r2SCAN+rVV10 gives orthorhombic SrCdGeS₄ (space group Ama2) a gap slope with pressure of -33.7 meV/GPa, a theoretical gap slope with log volume of 1.36 eV, a theoretical least direct gap slope with log volume of 1.36 eV and a hydrostatic bulk modulus of 40.4 GPa.
r²SCAN gives orthorhombic Ru₂Si₃ (space group Pbcn) a gap slope with pressure of 1.0 meV/GPa, a theoretical gap slope with log volume of -0.22 eV, a theoretical least direct gap slope with log volume of -0.22 eV and a hydrostatic bulk modulus of 216 GPa.
r2SCAN+rVV10 predicts that orthorhombic NbC₂H₆SeCl₅ (space group Cmc2₁) has a gap slope with pressure of -70.4 meV/GPa, a theoretical gap slope with log volume of 0.77 eV, a theoretical least direct gap slope with log volume of 0.73 eV and a hydrostatic bulk modulus of 10.9 GPa.
r²SCAN predicts that Sr3Cu2Fe2O5Se2 (space group I4/mmm) has a gap slope with pressure of 52.5 meV/GPa, a theoretical gap slope with log volume of -4.99 eV, a theoretical least direct gap slope with log volume of -5.10 eV, a log moment slope with log volume of 0.10 and a hydrostatic bulk modulus of 95.0 GPa.
r²SCAN gives β-Cu2P2O7 (space group C2/m) a gap slope with pressure of -38.4 meV/GPa, a theoretical gap slope with log volume of 3.19 eV, a theoretical least direct gap slope with log volume of 3.68 eV, a log moment slope with log volume of 0.02 and a hydrostatic bulk modulus of 82.9 GPa.
r2SCAN+rVV10 predicts that tetragonal Ba₄BiAsO (space group I4mm) has a gap slope with pressure of -42.7 meV/GPa, a theoretical gap slope with log volume of 1.60 eV, a theoretical least direct gap slope with log volume of 1.60 eV and a hydrostatic bulk modulus of 37.4 GPa.
r2SCAN+rVV10 gives monoclinic BaSeF (space group C2/m) a gap slope with pressure of 2.7 meV/GPa, a theoretical gap slope with log volume of -0.12 eV, a theoretical least direct gap slope with log volume of -0.01 eV and a hydrostatic bulk modulus of 46.3 GPa.
r²SCAN predicts that hexagonal SrNb₄O₁₁ (space group P6₃22) has a gap slope with pressure of 19.2 meV/GPa, a theoretical gap slope with log volume of -3.34 eV, a theoretical least direct gap slope with log volume of -3.32 eV and a hydrostatic bulk modulus of 173 GPa.
r2SCAN+rVV10 predicts that monoclinic SrAgSbTe₃ (space group P2₁/m) has a gap slope with pressure of 56.9 meV/GPa, a theoretical gap slope with log volume of -2.01 eV, a theoretical least direct gap slope with log volume of -2.74 eV and a hydrostatic bulk modulus of 35.4 GPa.
r²SCAN gives triclinic MnGa₂Se₃S (space group P1) a gap slope with pressure of 52.8 meV/GPa, a theoretical gap slope with log volume of -2.12 eV, a theoretical least direct gap slope with log volume of -2.54 eV, a log moment slope with log volume of 0.06 and a hydrostatic bulk modulus of 40.1 GPa.
r2SCAN+rVV10 gives Cu2BeGeTe4 (space group I-4) a gap slope with pressure of 28.5 meV/GPa, a theoretical gap slope with log volume of -1.70 eV, a theoretical least direct gap slope with log volume of -2.69 eV and a hydrostatic bulk modulus of 59.7 GPa.
r²SCAN predicts that hexagonal CrN (space group P6₃/mmc) has a gap slope with pressure of -1.1 meV/GPa, a theoretical gap slope with log volume of 0.29 eV, a theoretical least direct gap slope with log volume of 1.31 eV, a log moment slope with log volume of 0.70 and a hydrostatic bulk modulus of 261 GPa. Experimentally, CrN (Pnma) has a bulk modulus of 262 GPa (powder, 295 K, synchrotron XRD in a diamond-anvil cell).
r2SCAN+U predicts that monoclinic Cr₂Ti₂O₇ (space group C2/m) has a gap slope with pressure of -0.9 meV/GPa, a theoretical gap slope with log volume of 0.14 eV, a log moment slope with log volume of 0.23 and a hydrostatic bulk modulus of 156 GPa.
r2SCAN+U predicts that monoclinic NiCo₂SiO₄ (space group Cm) has a gap slope with pressure of 4.3 meV/GPa, a theoretical gap slope with log volume of -0.51 eV, a log moment slope with log volume of 0.08 and a hydrostatic bulk modulus of 119 GPa.
r²SCAN gives NaGd(SO4)2 (space group P21/m) a gap slope with pressure of 20.6 meV/GPa, a theoretical gap slope with log volume of -0.83 eV, a theoretical least direct gap slope with log volume of -0.81 eV, a log moment slope with log volume of 0.00 and a hydrostatic bulk modulus of 40.4 GPa.
r2SCAN+rVV10 predicts that orthorhombic Sc₂Te₃ (space group Fdd2) has a gap slope with pressure of -79.2 meV/GPa, a theoretical gap slope with log volume of 2.60 eV and a hydrostatic bulk modulus of 32.9 GPa.